Computed values

optB88-vdW predicts that InAlO3 (R32) (+0.75% uniaxial strain along [0001]) has a V/N of 11.0 Å3/atom.
GGA-PBEsol predicts that NbTa2HfC4 (I4/mmm, no. 139) (+1.5% equibiaxial strain in (110)) has a lattice parameter a of 4.495 Å, a cell parameter along the c axis of 9.089 Å, a mass density of 12.32 g/cm^3, a mean distance to the closest neighbouring atom of 2.248 Å, a shortest C–neighbor distance in the first coordination shell of 2.247 Å and a longest C bond length in the first coordination shell of 2.275 Å.
GGA-PBE predicts that NbTi2PbO6 (R32, no. 155) has a V/N of 12.0 Å3/atom.
GGA-PBEsol predicts that NiCo2RuSi8 (Cm, no. 8) (uniaxially strained by +2% along [001], zero transverse strain) has an electronic density of states near the Fermi level (within about 0.4 eV) of 0.362 states/eV per atom, an E_strained − E_unstrained of 4.205 meV per atom and a uniaxial stress σ (positive in tension) of 5.093 GPa.
MACE-MPA-0 (machine-learned potential) gives Cr3WO8 (Pm, no. 6) an arithmetic mean of the Voigt and Reuss shear moduli of 58.05 GPa and a Young's modulus (Voigt–Reuss–Hill average) of 148.8 GPa.
r²SCAN predicts that AlYLa2O6 (P4/mmm, no. 123) has an electron band mass of 0.68 m0.
GGA-PBEsol gives ordered Cd0.5Zn0.5SiO3 (R3, no. 146) a V/N of 9.8 Å3/atom.
GGA-PBEsol predicts that TaVMoO8 (Cm) has a directional harmonic mean hole mass ⟨1/mh*⟩⁻¹ of 2.315 m0.
vdW-DF-cx gives Pt2NbS6 (C2/m, no. 12) an electronic density of states near the Fermi level (within about 0.2 eV) of 0.572 states/eV per atom.
PET-MAD-S 1.6 (machine-learned potential) gives Ga2Al3YN6 (P3m1, no. 156) a V/N of 9.6 Å3/atom.
SevenNet-0 (machine-learned potential) predicts that NiCo3Si4 (R3, no. 146) (uniaxially strained by +3% along [1-100], zero transverse strain) has an E_strained − E_unstrained of 8.593 meV per atom and a uniaxial stress σ (positive in tension) of 7.992 GPa.
GGA-PBE gives Sn6CuAu2Pd3 (P-3m1, no. 164) an electronic density of states near the Fermi level (within about 0.4 eV) of 0.403 states/eV per atom.
GGA-PBE predicts that NiCu2Se3 (P-6m2, no. 187) (under 6 GPa pressure) has a (V − V0)/V0 of -7.017 %.
revPBE predicts that YNaGe2O6 (P4/mmm, no. 123) (under 4 GPa pressure) has an electron band mass of 0.23 m0.
optB88-vdW predicts that ordered GeS0.25Se0.25Te0.5 (Pm, no. 6) (-0.8% equibiaxial strain in (001)) has an E_strained − E_unstrained of 1.037 meV per atom and an avg. in-plane stress (+ = tension) of -0.610 GPa.
GGA-PBE predicts that MnRuGa3 (P-4c2) has a V/N of 16.1 Å3/atom.
HSE06@PBE predicts that CsSbP2O8 (P-3) (+1.6% uniaxial strain along [0001], other dimensions held) has a calculated band-gap energy of 5.08 eV.
GGA-PBE gives IrCo (P63/mmc, no. 194) (remark: not the ground state) a V/N of 12.9 Å3/atom.
PET-OMat-S (machine-learned potential) predicts that CuBiOTe (P4/nmm) (-0.5% biaxial strain in the (001) plane) has a V/N of 19.9 Å3/atom.
rSCAN predicts that MgZn3O4 (P3m1) (+2% biaxial strain in the (0001) plane, other dimensions held) has a calculated minimum vertical band gap of 1.652 eV. As measured, Mg0.25Zn0.75O (alloy, wurtzite, P63mc) has a band gap of 3.8 eV (film, 300 K, optical absorption).
PBE+D3(BJ) predicts that MoSSe (P-6m2, no. 187) (+1% equibiaxial strain in (0001)) has a calculated minimum vertical band gap of 0.767 eV.
r²SCAN gives ordered ZnS0.5Te0.5 (P3m1, no. 156) (-2.25% equibiaxial strain in (11-20)) a V/N of 23.1 Å3/atom.
PBE+U gives TiCo2MnF10 (P21/c, no. 14) a lattice parameter a of 7.793 Å, a b of 6.591 Å, a cell parameter along the c axis of 8.701 Å and a ∠(a, c) of the conventional cell of 117.0 degrees.
GFN1-xTB (tight binding) gives Ga3AlIn4N7P (Pm, no. 6) (+1.5% equibiaxial strain in (001)) an E_strained − E_unstrained of 2.625 meV per atom and an avg. in-plane stress (+ = tension) of 1.759 GPa.
GGA-PBE gives V3Te4 (P63/m, no. 176) an electronic density of states near the Fermi level (within about 0.4 eV) of 0.748 states/eV per atom.
r2SCAN+D3(BJ) predicts that AlB3As4 (Imm2, no. 44) (under 3 GPa pressure) has a longest As bond length in the first coordination shell of 2.126 Å and a (V − V0)/V0 of -2.845 %.
r²SCAN gives WVC2 (Pmm2, no. 25) a lattice parameter a of 2.765 Å, a b of 2.874 Å, a cell parameter along the c axis of 4.975 Å, a mass density of 10.87 g/cm^3, a mean distance to the closest neighbouring atom of 2.151 Å and a shortest W–neighbor distance in the first coordination shell of 2.166 Å.
r²SCAN predicts that RbLuSbI (R3m) (at 4 GPa) has an electron band mass of 0.55 m0.
r²SCAN predicts that NbTiC2 (Fd-3m, no. 227) has a mass density of 6.380 g/cm^3, a mean distance to the closest neighbouring atom of 2.198 Å and a lattice parameter a of 8.821 Å.
PET-OMAD-S (machine-learned potential) predicts that WO3 (Pm-3m) (+2% biaxial strain in the (001) plane) has an E_strained − E_unstrained of 20.89 meV per atom and an avg. in-plane stress (+ = tension) of 11.52 GPa.
PBE+D3(BJ) predicts that TiPtSe2Te2 (P3m1) (+0.75% biaxial strain in the (0001) plane) has a strain perpendicular to the (0001) plane of -0.740 %.
PET-MAD-S 1.6 (machine-learned potential) gives ordered Hf0.25Ti0.75Si (P21/m, no. 11) (P21/m chemical order, 40% hetero-pairs) a total energy with respect to the Pm-ordered phase of 3.352 meV per atom.